## delafossite copper tantalum nitride
DFT-HSE06 results
calculated band-gap energy: 1.51 eV
experiment: optical gap = 1.5 eV (powder, diffuse reflectance)

## hexagonal CsAs4O6I in P6/mmm
DFT-HSE06 results
calculated band-gap energy: 3.54 eV

## TaWSi4 in P6222, no spin
DFT-r2SCAN results
calculated band-gap energy: 0.00 eV

## BiAsO4 in I41/amd
r2SCAN+D4 results
calculated band-gap energy: 4.06 eV

## cubic Pd8H in F-43m
DFT-r2SCAN results
calculated band-gap energy: 0.00 eV

## AlSi38BC38N2 in Pm
DD-r2SCANH results
calculated band-gap energy: 3.19 eV

## trigonal Ce2PON in P3m1
DFT-HSE06 results
calculated band-gap energy: 1.31 eV

## TlHf2Te4 in P-3m1, no spin
r2SCAN+rVV10 results
calculated band-gap energy: 0.00 eV